{"formula": "NbPt3", "sg": "Fmmm, #69", "xc": "HISS", "volume [Å³/atom]": 15.3, "lab value": "NbPt3 (P21/m): volume = 15.35 Å³/atom (diffraction)"}
{"formula": "TiW2Co", "sg": "Imm2, #44", "xc": "EAM (force field)", "G_Hill [GPa]": 85.81, "Hill-averaged Young's modulus [GPa]": 227.1, "ν_VRH": 0.323, "longitudinal wave velocity of the polycrystalline aggregate [km/s]": 5.077, "S-wave velocity of the polycrystalline material [km/s]": 2.594, "elastic Debye temperature θ_D [K]": 347.4}